Calculated properties

Task: estimate the r²SCANh result for Hf4TiS5Se5 (P3m1) (+2% biaxial strain in the (0001) plane).
Answer: theoretical VBM–CBM gap 0.94 eV

Q: What does HSE06 hybrid DFT give for Sc6AgTeSe (P-62m)?
A: The theoretical VBM–CBM gap is 0.00 eV.

Q: What does r²SCAN+rVV10 give for Pd₃PtNi₆ (Pm, #6) (Pm site ordering, fraction of unlike pairs = 54%)?
A: The theoretical VBM–CBM gap is 0.00 eV.

Task: estimate the HSE06 hybrid DFT result for SrMnO₃ (strontium manganite) (R3̄c, #167) (FM ordering) (remark: doubtful).
Answer: theoretical VBM–CBM gap 0.67 eV
As measured, SrMnO3 (4H hexagonal perovskite, P63/mmc) has a band gap of 2.5 eV (film, UV-Vis transmission).

Task: estimate the r2SCAN meta-GGA result for PtIn₂GeO₆ (R3, #146) (+1.2% axial strain in the [0001] direction).
Answer: theoretical VBM–CBM gap 0.00 eV

Q: What does vdW-DF-cx give for ZrNb₂Ti₃Ge₂Si (Amm2, #38) (+2.4% biaxial strain parallel to (010))?
A: The theoretical VBM–CBM gap is 0.00 eV.

Task: estimate the B1WC result for Ga₅AlP₂Sb₄ (C2, #5) (-2.4% biaxial strain parallel to (001)).
Answer: theoretical VBM–CBM gap 1.23 eV

Q: What does r2SCAN meta-GGA give for Ti₃GaC (Pm3̄m, #221) (-3% biaxial strain parallel to (001))?
A: The theoretical VBM–CBM gap is 0.00 eV.